Computed values

Al2NiRu (#99) (+1% strain applied along the [001] axis) was studied in RPBE, where its theoretical band-gap energy equals 0.00 eV.
Within WC, Cd3MgS4 (#38) is found to have a reciprocal of the direction-averaged inverse hole effective mass of 0.431 m_e.
Within GGA-PBE, PtCoSi (F-43m) is found to have an E_form of -0.50 eV per atom.
NbO8ScSr4 (#12) was studied in GGA-PBE (remark: doubtful), where its reciprocal of the direction-averaged inverse hole effective mass equals 1.822 m_e.
Within GGA-PBEsol, AlLi4O6Ta (#38) (+3% (100) biaxial strain) is found to have a conduction-band effective mass of 1.50 m_e.
Sr2ZrSnO6 (P4/m) (-0.5% biaxial strain in the (110) plane) was studied in rigid-ion Morse (force field), where its strain energy equals 0.827 meV/atom and its mean in-plane stress (negative in compression) equals -1.948 GPa.
Within MACE-MPA-0 (machine-learned potential), Ba3BiNaO6 (#167) (-2% strain applied along the [1-100] axis) is found to have an average volume per atom of 17.9 Å³ per atom.
Within LAK, Ge5PbSi4 (#160) is found to have a N(E) within ~0.2 eV of EF of 0.099 states/eV per atom.
Li2NbO6Ta (#146) (under biaxial strain of +1.5% in the (11-20) plane, other dimensions fixed) was studied in CHGNet 0.3.0 (machine-learned potential), where its strain energy equals 3.535 meV/atom and its mean in-plane stress (negative in compression) equals 3.253 GPa.
HgTe (#181) was studied in DFT-LDA, where its lowest zone-center optical phonon frequency (negative if imaginary) equals -33.13 cm^-1.
Within PW91, Ga4PAsSb2 (Cm) (+1.6% biaxial strain in the (001) plane) is found to have a strain energy of 4.109 meV/atom and a mean in-plane stress (negative in compression) of 1.631 GPa.
AgKO4Sc2 (#12) (-3% strain applied along the [100] axis) was studied in GGA-PBEsol, where its strain energy equals 0.044 meV/atom and its uniaxial stress (+ tensile, − compressive) equals 0.672 GPa.
Within PBE+SOC, Cl2CuNa (#156) is found to have an average volume per atom of 24.3 Å³ per atom.
O6Se2Ti (#14) (-0.8% (001) biaxial strain) was studied in PBE0, where its theoretical minimum direct band gap equals 4.675 eV.
Within GGA-PBEsol, CMoNTi3 (#44) (-3% strain applied along the [010] axis) is found to have a theoretical band-gap energy of 0.00 eV.
Cu9InSbSn (#99) was studied in GGA-PBE, where its volumetric mass density equals 8.731 g cm⁻³, its nearest-neighbor distance averaged over all atoms equals 2.736 angstrom, its lattice parameter along the a axis equals 3.878 angstrom, its unit-cell edge length c equals 11.73 angstrom and its mean distance d_avg of the 12 nearest atoms from the Cu site equals 2.749 angstrom.
Within GGA-PBE, AgAuCd2 (#225) (remark: without LO-TO splitting) is found to have an ω_max(Γ) of 118 cm^-1.
Within PBE+D3(BJ), NbS4W (#164) (remark: doubtful) is found to have a N(E) within ~0.4 eV of EF of 0.350 states/eV per atom.
Within PBE+D3(BJ), BiGaSe2Te (#160) is found to have an average volume per atom of 26.6 Å³ per atom.
Within r2SCAN meta-GGA, In3GaSe4 (I-42m) (+1% biaxial strain in the (001) plane) is found to have a strain energy of 0.803 meV/atom and a mean in-plane stress (negative in compression) of 0.508 GPa.
alpha-quartz SiO2 (P3221) was studied in HSE06@PBE, where its theoretical band-gap energy equals 7.67 eV. As measured, it has a band gap of 9.0 eV (quartz, approximate).
Within PET-MAD-S 1.6+D3(BJ) (machine-learned potential), TiBr4 (C2/c) (+1.2% biaxial strain in the (001) plane) is found to have an average volume per atom of 30.1 Å³ per atom. When unstrained TiBr4 (Pa-3) is measured, the volume is 35.67 Å³/atom (diffraction).
Within GGA-PBEsol, Bi3CuHfTi (#25) is found to have a N(E) within ~0.2 eV of EF of 0.709 states/eV per atom.
AsBr3Ca2P2Si2 (#8) was studied in GGA-PBE, where its average volume per atom equals 27.5 Å³ per atom.